Simulation summary

* HgCu2SbSe2S2 (Fmm2), 1 + 1 superlattice: DFT (PBEsol) enthalpy of formation -0.15 eV per atom
* NiRuAl3 (Cmme), 2/2 superlattice: DFT (r2SCAN) enthalpy of formation -0.65 eV per atom
* IrIn2Sn2 (Aea2), 1 + 1 superlattice: hybrid DFT (HSE06) (remark: doubtful: it includes the strain energy of another functional's geometry) enthalpy of formation -0.19 eV per atom
* fluorite-type platinum dialuminide (Fm-3m): hybrid DFT (HSE06) enthalpy of formation -1.01 eV per atom; vs expt.: formation enthalpy = -252 kJ/mol (quoted from the de Boer and Pretorius compilations)
* BaSrSe4Te2 (P-4), 1/1 superlattice: DFT (r2SCAN) enthalpy of formation -1.19 eV per atom
* Zr2Mn2Co2SnPb (Pmn21), 2/2 superlattice: r2SCAN+rVV10 (remark: doubtful: the cells may be in different spin or electronic states, so their differences needn't come from the stated change) enthalpy of formation -0.12 eV per atom
* In2GaAlSb4 (Cm): LAK (remark: doubtful: it includes the strain energy of another functional's geometry) enthalpy of formation -0.26 eV per atom
* Nb4Co4InGa (P4/m), 1/1 superlattice: DFT (r2SCAN) enthalpy of formation -0.14 eV per atom